First-principles data

Crystal  Space group  Case  experimental value  Method  Remark  Result
TlGeI3  R3m  +1.6% uniaxial strain along [0001]  -  DFT (LDA)  -  calculated min. direct gap 1.048 eV
ZrTiS4  P-4m2  -  -  PET-OMAD-S (machine-learned potential)  -  mean atomic volume 18.8 Å³ per atom
PtNiGeSi  Pmn21  +2.4% isotropic strain within the (100) plane  -  DFT (LDA)  -  elastic strain energy 9.309 meV/atom; average in-plane stress (tensile positive) 4.217 GPa
rutile-type NiF2  -  +1.6% isotropic strain within the (001) plane  unstrained NiF2 (P42/mnm): volume = 11.11 Å³/atom (diffraction)  DFT-PBEsol  -  mean atomic volume 11.1 Å³ per atom
SnHfSi2O8  C2  -  -  DFT-PBE  -  mean atomic volume 20.8 Å³ per atom
CdZnO2  P3m1  -  -  DFT (LDA)  without LO-TO splitting  highest phonon wavenumber at q = 0 (without LO–TO splitting) 563 cm-1
Pb2MnCdO4  P4/mmm  -  -  PET-OMat-S (machine-learned potential)  doubtful: it relaxed to a cell whose proportions differ from the given one's by over 8%  mean atomic volume 17.0 Å³ per atom
Zr5TiN6  C2/m  -  -  DFT (LDA)  -  mean atomic volume 11.2 Å³ per atom
Fe2PtNi  I4/mmm  -  -  DFT-PBE  -  total magnetic moment per atom 1.64 μ_B/atom
Zn3PAs  Pmm2  -  -  PBE+D3  -  calculated bandgap 0.00 eV
NbSeTe  P-6m2  P-6m2 ordering, 30% unlike pairs  -  DFT (LDA)  doubtful  density of electronic states g(E) within roughly 0.4 eV on either side of the Fermi level 0.811 states/eV per atom
Nb2Mo2S3Se5  P3m1  -  -  PBE+D3(BJ)  -  mass density 6.174 g cm⁻³; average nearest-neighbor distance ⟨d_NN⟩ 2.497 Å; unit-cell parameter a 3.298 Å; lattice parameter c 24.81 Å; mean distance between the molybdenum site and the 6 closest atoms 2.482 Å
body-centered cubic K  -  -  volume = 72.23 Å³/atom (78 K, diffraction)  revPBE  -  mean atomic volume 79.7 Å³ per atom
ordered PdGe0.25Si0.75  R3  keeping the Co4GeSi3 lattice  -  DFT-PBEsol  -  density of electronic states g(E) within roughly 0.2 eV on either side of the Fermi level 0.272 states/eV per atom
NiCu7  C2/m  +2.4% equibiaxial strain in (001), other strain components zero  -  EAM (force field)  -  elastic strain energy 13.88 meV/atom; average in-plane stress (tensile positive) 7.591 GPa
Ca2CoReO6  I4/m  -  -  DFT-PBE  -  E_form -2.04 eV/atom
PtNiSi  F-43m  external pressure of 10 GPa  -  DFT-PBE  without LO-TO splitting  highest phonon wavenumber at q = 0 (without LO–TO splitting) 293 cm-1
Al4PAs2Sb  Aem2  -  -  DFT-PBEsol  doubtful  directional harmonic mean hole mass ⟨1/m_h*⟩⁻¹ 0.237 m_e
BaSrTi2O6  P4/mmm  external pressure of 3 GPa  BaSrTi2O6 (alloy, Pm-3m): smallest direct gap = 3.96 eV (film, optical transmittance)  DFT-PBE  -  calculated min. direct gap 1.903 eV
V4NbN5  R-3m  -  -  MACE-MPA-0 (machine-learned potential)  -  bulk modulus B 273 GPa
TaWCN  Pmm2  -  -  DFT-PBEsol  -  density of electronic states g(E) within roughly 0.2 eV on either side of the Fermi level 0.085 states/eV per atom; Voigt–Reuss–Hill shear modulus 271.2 GPa; Young's modulus (Voigt–Reuss–Hill average) 658.6 GPa
epsilon-InSe  P-6m2  -  band gap = 1.31 eV (4 K, near-band-edge photoluminescence peak)  B3PW91  -  calculated min. direct gap 1.351 eV
InBAsP  Pmn21  -2.4% isotropic strain within the (001) plane  -  DFT-PBE  -  calculated min. direct gap 0.297 eV
tetragonal double perovskite Sr2IrCoO6  -  -  -  optB88-vdW  doubtful: it includes the strain energy of another functional's geometry  E_form -2.05 eV/atom
Pb2LaTaO6  Pmm2  -  -  rev-vdW-DF2  -  E_form -2.42 eV/atom
Ag3CuNi2Sn2  P-4m2  +1.6% equibiaxial strain in (001), other strain components zero  -  BLYP  doubtful: it relaxed to a cell whose proportions differ from the given one's by over 8%  density of electronic states g(E) within roughly 0.2 eV on either side of the Fermi level 0.573 states/eV per atom; elastic strain energy 5.109 meV/atom; average in-plane stress (tensile positive) 2.719 GPa
NaTl-type LiZn  Fd-3m  -  -  DFT-PBE  -  density of electronic states g(E) within roughly 0.2 eV on either side of the Fermi level 0.315 states/eV per atom; average Fermi velocity 9.963 10⁵ m/s
V2WTa2C5  R-3m  -  -  MACE-MPA-0 (machine-learned potential)  -  C44 207.6 GPa; Hill-averaged Poisson ratio 0.289; longitudinal wave speed c_L in a polycrystal 7.035 km/s; aggregate shear-wave velocity V_S 3.829 km/s; Debye temperature (elastic) 586.8 K
GeHf2O6  C222  -  -  DFT-HSE06  -  calculated min. direct gap 6.075 eV
Mo3Pd  Pm-3m  keeping the Mo3Ni lattice  -  EAM (force field)  -  lowest Γ-point phonon frequency excluding acoustic modes (imaginary reported as negative) 132.4 cm-1
WAl4  I4/m  +1.2% isotropic strain within the (100) plane  -  SevenNet-0 (machine-learned potential)  -  mean atomic volume 15.3 Å³ per atom
MgCd2Zn2O5  C2/m  -  -  MACE-MPA-0 (machine-learned potential)  -  E_form -1.54 eV/atom